Crystal  Symmetry  Case  experiment  Theory  Remark  Result
ordered LiTa0.5Nb0.5O3  No. 146  -  -  DFT-PBE  -  directionally averaged hole effective mass (harmonic mean) 1.899 m_0
AgAl  R-3m  +2.4% biaxial strain in the (0001) plane, other dimensions held  -  DFT-PBEsol  -  density of states within about 0.2 eV of the Fermi energy 0.351 states/eV per atom; Fermi-surface average of vF 10.18 10⁵ m/s; elastic strain energy 11.57 meV atom⁻¹; ⟨σ∥⟩ (tension positive) 4.654 GPa
4H-Cu  P63/mmc  -  -  LAK  -  density of states within about 0.2 eV of the Fermi energy 0.301 states/eV per atom
WO3  Pm-3m  +0.5% biaxial strain in the (001) plane  -  AM05  -  wavenumber of the lowest-lying optical phonon at the Brillouin zone centre (negative if imaginary) -303.2 cm^-1
BiSbSeTe2  -  2D sheet, +4% biaxial strain in its plane  -  DFT-PBE  doubtful  ionisation energy 5.49 eV
BaBiS2F  P4/nmm  -  -  PET-MAD-S 1.6+D3(BJ) (machine-learned potential)  without LO-TO splitting  highest optical phonon frequency at Γ 377 cm^-1
Zr2NiP  No. 11  -  -  AM05  -  density of states within about 0.2 eV of the Fermi energy 0.734 states/eV per atom
GeSiO4  Cmmm  -0.8% uniaxial strain along [100]  -  GLLB-SC  -  directionally averaged hole effective mass (harmonic mean) 1.516 m_0
CaSnZr2O6  P4/mmm  -  -  DFT-PBE  without LO-TO splitting  highest optical phonon frequency at Γ 759 cm^-1
ordered Sn0.2Si0.3Ge0.5  No. 5  -  -  DFT-PBE  doubtful  conduction-band effective mass 0.13 m_0
Ga2AlBN4  No. 8  at 4.5 GPa  -  vdW-DF-cx  -  calculated electronic band gap 1.94 eV
LaIn2Sn  P4/mmm  +0.5% biaxial strain in the (110) plane  -  DFT-PBE  -  elastic strain energy 0.378 meV atom⁻¹; ⟨σ∥⟩ (tension positive) 0.443 GPa
SrMgCuSb2  No. 156  -  -  DFT-PBE  -  formation energy -0.44 eV atom⁻¹
MgCdZnO3  No. 156  +2% biaxial strain in the (11-20) plane  -  DFT (LDA)  -  conduction-band effective mass 0.19 m_0
ordered SrHf0.5Ti0.5O3  No. 38  +2% biaxial strain in the (001) plane, other dimensions held  -  DFT-PBEsol  doubtful  directionally averaged hole effective mass (harmonic mean) 1.380 m_0
In2NSb  Cm  -1.2% uniaxial strain along [100]  -  DFT-PBE  -  elastic strain energy 0.900 meV atom⁻¹; applied uniaxial stress (σ > 0 for tension) -0.969 GPa
SiGe2C  P3m1  -  -  DFT (LDA)  -  density of states within about 0.2 eV of the Fermi energy 0.311 states/eV per atom; Fermi-surface average of vF 8.954 10⁵ m/s
face-centered cubic Pd  -  -  volume 14.75 Å³/atom (diffraction)  DFT-PBEsol  -  V/N 14.7 A^3/atom
TlNiSnO4  No. 164  -  -  PBE+U  -  cell length a 6.190 Å; lattice parameter c 6.517 Å
Lu2AgTl  No. 225  at 3 GPa  -  optB88-vdW  -  V/N 23.1 A^3/atom
cubic SrHfO3  -  at 4 GPa  -  DFT-PBE  doubtful  directionally averaged hole effective mass (harmonic mean) 1.243 m_0
rhombohedral KNbO3  R3m  +1% biaxial strain in the (0001) plane  -  CHGNet 0.3.0 (machine-learned potential)  -  elastic strain energy 1.619 meV atom⁻¹; ⟨σ∥⟩ (tension positive) 1.815 GPa
InGa2P3  I-4m2  -  -  DFT-PBEsol  -  crystal density 4.412 g/cm³; mean nearest-neighbor separation 2.395 Å; cell length a 3.941 Å; lattice parameter c 16.82 Å; average nearest-neighbor distance at the 4-coordinate P site 2.420 Å
ordered HgS0.5Se0.25Te0.25  No. 160  -  -  DFT-PBE  -  formation energy -0.13 eV atom⁻¹
HfTi2VO8  P2/m  -  -  DFT-PBEsol  -  maximum site-projected spin moment 0.949 μB
MoTaSe4  No. 187  -  -  DFT (LDA)  doubtful: it includes the strain energy of another functional's geometry  formation energy -0.76 eV atom⁻¹
BeZnSe2  No. 156  -  -  DFT-PBEsol  -  V/N 19.6 A^3/atom
Sr3CrN3  No. 176  +1% uniaxial strain along [0001]  -  DFT-PBE  -  mean transverse strain ε_trans -0.398 %
wurtzite GaAs  P63mc  -  GaAs (F-43m): band gap 1.35 eV (direct)  DFT (r2SCAN)  -  calculated electronic band gap 0.97 eV
GeSn2N4  No. 11  +3.6% shear strain between [100] and [010]  -  MACE-MPA-0 (machine-learned potential)  -  elastic strain energy 1.182 meV atom⁻¹; shearing stress 0.770 GPa
FeB  No. 62  -1.5% uniaxial strain along [100]  -  DFT-PBEsol  -  d_max from Fe to its first coordination shell 2.124 Å; mean transverse strain ε_trans 0.537 %
Li2PNO2  Cmc21  +3% biaxial strain in the (010) plane, other dimensions held  -  DFT-PBEsol  doubtful  directionally averaged hole effective mass (harmonic mean) 5.497 m_0